Within DFT (r2SCAN), Ba1 O7 Sr1 Ta2 [Immm, No. 71] is found to have an electron density-of-states effective mass of 1.2 m_0, an effective density of states for electrons at T = 300 K of 3.5e+19 per cm³, an energy separation between the two lowest conduction bands of 0.10 eV, a hole mass of 2.5 m_0, a hole density-of-states effective mass of 5.5 m_0 and an effective density of states in the valence band at 300 K of 3.2e+20 per cm³.

Al17 Fe4 Si6 Yb5 [P4/mmm, No. 123] was studied in DFT (r2SCAN), where its V/N equals 16.2 A^3/atom. Experimentally, it has a volume of 16.50 Å³/atom (296 K, diffraction).

Within r2SCAN+rVV10, Ga1 La4 Se2 Te1 [P2/m, No. 10] is found to have an unscreened free-electron (Drude) plasma energy of 2.88 eV, a smallest principal Drude plasma energy ħω_p of 2.58 eV, a lowest plasmon excitation energy of 11.11 eV, a solar energy absorption of an opaque layer of 59 %, a daylight transmission at 10 nm thickness of 56 % and a spectral width of the hyperbolic regime of 0.00 eV.

Within DFT (r2SCAN), Ru4 Ta3 Zn1 [Pmmm, No. 47] is found to have a mean atoms-in-molecules (AIM) basin volume for Ta of 13.0 Å3, a mean atoms-in-molecules (AIM) basin volume for Ru of 17.7 Å3 and a mean atoms-in-molecules (AIM) basin volume for Zn of 11.5 Å3.

Ba1 Ca2 Mg1 Se4 [Cmcm, No. 63] was studied in r2SCAN+rVV10, where its hole effective mass along [001] equals 0.36 m_0, its hole effective mass along a equals 1.8 m_0 and its mh* along b equals 2.4 m_0.

La1 Sn1 Y2 [P4/mmm, No. 123] was studied in DFT (r2SCAN), where its interband imaginary permittivity ε″ at 0.5 eV equals 64, its interband imaginary permittivity ε″ at 0.75 eV equals 49, its interband imaginary permittivity ε″ at 1 eV equals 38, its interband imaginary permittivity ε″ at 1.25 eV equals 21, its interband imaginary permittivity ε″ at 1.5 eV equals 19 and its interband imaginary permittivity ε″ at 2 eV equals 16.

Al2 Ni1 O4 [Cm, No. 8] was studied in r2SCAN+U, where its Pugh's ratio B/G equals 2.02, its longitudinal elastic wave velocity (vl) equals 9.05 km s⁻¹, its vt equals 4.94 km s⁻¹, its vm equals 5.51 km s⁻¹, its ΘD equals 780 K and its minimum phonon thermal conductivity equals 2.4 W m-1 K-1.

In3 La2 Mg2 [Cmcm, No. 63] was studied in DFT (r2SCAN), where its 5d orbital population per La atom (occupied states) equals 2.1, its lanthanum 5d band centre (filled states only, Fermi level at zero) equals -1.48 eV, its 4f orbital population per La atom (occupied states) equals 0.1, its lanthanum 4f band centre (filled states only, Fermi level at zero) equals -0.98 eV, its 5s orbital population per In atom (occupied states) equals 1.2 and its indium 5s band centre (filled states only, Fermi level at zero) equals -5.58 eV.